Simulation summary

Cr3Si-type Mo$_3$Al, on the lattice of Mo3Si by PBEsol -> electron-phonon coupling constant λ 0.265, conduction-electron mean free path at room temperature 9.494 nm
β-CoGa by r2SCAN -> electron-phonon coupling constant λ 0.113, conduction-electron mean free path at room temperature 36.33 nm
cubic Al1 Zr3 (Pm$\bar{3}$m), at 6 GPa by r2SCAN -> electron-phonon coupling constant λ 0.430, conduction-electron mean free path at room temperature 4.820 nm
cubic Sc1 Zr3 (Pm$\bar{3}$m) by r2SCAN (remark: doubtful) -> electron-phonon coupling constant λ 2.089, conduction-electron mean free path at room temperature 1.434 nm
rock-salt lanthanum monosulfide, at 0.5 GPa by PBEsol -> electron-phonon coupling constant λ 0.346, conduction-electron mean free path at room temperature 8.201 nm
cubic aluminum (Al) (Fm$\bar{3}$m), at 6 GPa by r2SCAN -> electron-phonon coupling constant λ 0.305, conduction-electron mean free path at room temperature 35.41 nm; vs experiment: Al (Fm-3m) at ambient pressure: electron–phonon coupling constant = 0.38 (by McMillan's formula, inverted McMillan formula from Tc and the Debye temperature)
B2 RuGa (Pm$\bar{3}$m), at 6 GPa by PBEsol -> electron-phonon coupling constant λ 0.507, conduction-electron mean free path at room temperature 6.273 nm
fluorite-type cobalt disilicide (Fm$\bar{3}$m), at 2 GPa by r2SCAN -> electron-phonon coupling constant λ 0.380, conduction-electron mean free path at room temperature 11.41 nm
rock-salt indium monotelluride, at 2 GPa by PBEsol -> electron-phonon coupling constant λ 0.551, conduction-electron mean free path at room temperature 8.022 nm; vs experiment: InTe (cubic rocksalt, Fm-3m) at ambient pressure: electron–phonon coupling constant = 0.63 (by McMillan's formula, specific heat with McMillan formula)
bcc niobium metal by r2SCAN -> electron-phonon coupling constant λ 1.575, conduction-electron mean free path at room temperature 2.405 nm; vs experiment: electron–phonon coupling constant = 0.98 (tunnelling)
cubic titanium (Ti) (Fm$\bar{3}$m) by PBEsol -> electron-phonon coupling constant λ 1.192, conduction-electron mean free path at room temperature 1.627 nm; vs experiment: Ti (P63/mmc): electron–phonon coupling constant = 0.38 (by McMillan's formula, from Tc and Debye temperature, mu* = 0.13)
NaCl-type yttrium monosulfide by r2SCAN -> electron-phonon coupling constant λ 0.749, conduction-electron mean free path at room temperature 4.045 nm
L12 Pt$_3$Zn by PBEsol -> electron-phonon coupling constant λ 0.499, conduction-electron mean free path at room temperature 6.064 nm
CsCl-type YRh by PBEsol -> electron-phonon coupling constant λ 0.122, conduction-electron mean free path at room temperature 21.89 nm
C54 titanium disilicide, at 6 GPa by PBEsol -> electron-phonon coupling constant λ 0.252, conduction-electron mean free path at room temperature 13.88 nm
fluorite-type platinum dialuminide by r2SCAN -> electron-phonon coupling constant λ 0.432, conduction-electron mean free path at room temperature 13.22 nm